First-principles data

## TiW2HfSi4 (Pmm2), neutral Ti-on-W antisite (site 1 of 2), 32-atom cell
LDA results
density of states N(E) averaged over approximately EF ± 0.4 eV: 0.529 states/eV per atom

## Tl2O, neutral O monovacancy in a sheet, 36-atom cell, O-rich growth conditions
r2SCAN results
energy of formation: 2.6 eV

## α-quartz SiO2 (P3121), (0001) surface, 9.2 Å film
r2SCAN results
remark: doubtful: it includes the strain energy of another functional's geometry
specific surface energy: 2.5 J m-2
measured: SiO2 (quartz, P3121): mean surface energy 0.78 J/m² (powder)

## orthorhombic CoSc3C4 (No. 71), (010)-oriented surface, 10.7 Å thick film
PET-OMat-S (machine-learned potential) results
specific surface energy: 2.1 J m-2

## brucite H2MgO2
PBE+D3(BJ) results
average high-frequency dielectric constant: 2.641
polarization-averaged long-wavelength refractive index: 1.625
birefringence Δn (ne − no): -0.006
measured: electronic permittivity 2.5 (brucite, single crystal, along c, square of measured refractive index), refractive index 1.58 (brucite, at 589 nm), size of the birefringence 0.021 (brucite)

## monoclinic Zr3CN2 (No. 11)
r2SCAN results
average distance from Zr to its 6 nearest neighbors: 2.316 Å

## cubic Ag (No. 225), (001)-oriented surface, 6.1 Å thick film
PBEsol results
specific surface energy: 1.1 J m-2
measured: Ag (Fm-3m): mean surface energy 1.14 J/m² (crystal-vapour)

## monoclinic ZnPdMg4 (No. 12), (100)-oriented surface, 10.1 Å thick film
PET-OMat-S (machine-learned potential) results
specific surface energy: 0.7 J m-2

## tetragonal HfO2, (100)-oriented surface, 7.1 Å thick film
PBEsol results
specific surface energy: 1.1 J m-2

## GaB6As (C2)
rSCAN results
density of states N(E) averaged over approximately EF ± 0.4 eV: 0.124 states/eV per atom

## trigonal NiPdCo (No. 156), (11-20)-oriented surface, 3.9 Å thick film
r2SCAN results
remark: doubtful: it includes the strain energy of another functional's geometry
specific surface energy: 1.9 J m-2

## TaWGe4 (Cmmm), (100) surface, 4.7 Å film
PBEsol results
average nearest-neighbor distance: 2.634 Å
film thickness measured between the outermost atomic centers: 2.907 Å
minimum atomic pair distance r_min: 2.623 Å

## orthorhombic K2SeS2 (No. 36)
HSE06+D3(BJ) results
theoretical electronic band gap: 1.9 eV

## trigonal GaIn5N6 (No. 157)
PBE results
remark: doubtful: it includes the strain energy of another functional's geometry
alloy formation enthalpy from the P63mc parent compounds InN and GaN: 12.22 meV atom⁻¹

## CdCl2, Br substitutional on Cl in a sheet, 1 in every 24 substituted
LDA results
E_vac − E_CBM: 4.1 eV

## CdF2, slab cut parallel to the (111) plane, thickness ≈ 10 Å, H substituted for the outermost F
HSE06@PBE results
ionization potential: 6.4 eV

## tetragonal RhLaSi3 (No. 107), (100)-oriented surface, 8.5 Å thick film
r2SCAN results
specific surface energy: 1.2 J m-2

## ScGaN2 (Cm)
PBEsol results
lattice parameter a: 11.46 Å
b lattice parameter: 3.374 Å
cell length c: 6.092 Å
crystallographic density Dx: 4.791 g/cm^3
average nearest-neighbor distance: 1.975 Å
average distance from Sc to its 4 nearest neighbors: 2.096 Å

## MnS (R-3m), Fe substituting for Mn, 1 in 14
PBE results
lattice parameter a: 3.624 Å
cell length c: 8.824 Å
average distance from the impurity site to the 6 nearest atoms: 2.521 Å
ΔV/V (per-atom volumes): -0.831 %

## CdI2-type PtO2, free-standing 2D crystal, 2-layer
SevenNet-0+D3(BJ) (machine-learned potential) results
energy of cleavage: 0.5 J m-2

## Ta4WC5 (Immm)
RPBE results
remark: doubtful: it includes the strain energy of another functional's geometry
formation energy per atom: -0.4 eV per atom

## BiSbSeTe2 (R3m), sheet, 1 layer
LDA results
remark: doubtful
ionization potential: 5.7 eV

## D022 Ga3Ta
PBEsol results
lattice parameter a: 3.792 Å
cell length c: 8.658 Å
crystallographic density Dx: 10.41 g/cm^3
average nearest-neighbor distance: 2.681 Å
minimum atomic pair distance r_min: 2.681 Å
measured: a = 3.79, c = 8.94 Å (diffraction)

## Na3CaYSe4 (P-43m), neutral Ca-on-Y antisite, 36-atom cell, from the pure elements
PBEsol results
remark: doubtful: it includes the strain energy of another functional's geometry
energy of formation: 1.5 eV

## HfWC, (11-20) film, about 8 Å thick
rev-vdW-DF2 results
work function Φ: 3.7 eV

## monoclinic BiSb3Se2Te2S2 (No. 8)
HSE06@PBE results
remark: doubtful: the step to a band edge, which was taken from another method's bands, may not hold here
theoretical electronic band gap: 0.2 eV

## monoclinic NbTaY2O8 (No. 3), neutral Y monovacancy (site 1 of 2), periodic cell with 24 atoms
PBEsol results
average nearest-neighbor outward relaxation at the defect site: 0.164 Å
maximum host-atom displacement Δr_max: 0.319 Å

## sellaite (MgF2), (100)-oriented surface, 11.6 Å thick film
PBEsol results
theoretical electronic band gap: 6.5 eV
measured: bulk MgF2 (P42/mnm): optical gap 11.8 eV (single crystal)

## antiperovskite Na3OCl, Se substitutional on Cl, 1 in every 8 substituted
PW91 results
remark: doubtful: it includes the strain energy of another functional's geometry
substitution energy E_sub: 2.3 eV

## CdIn2Se3S (P1)
r2SCAN results
crystallographic density Dx: 5.069 g/cm^3
average nearest-neighbor distance: 2.548 Å
lattice parameter a: 5.877 Å
b lattice parameter: 5.907 Å
cell length c: 7.094 Å
average distance from Se to its 3 nearest neighbors: 2.625 Å

## BN (Fmm2), sheet, 2 layers
rev-vdW-DF2 results
energy of cleavage: 0.4 J m-2

## monoclinic PtPdTe2 (No. 11), (010)-oriented surface, 8.0 Å thick film
PBE results
remark: doubtful: it includes the strain energy of another functional's geometry
specific surface energy: 0.6 J m-2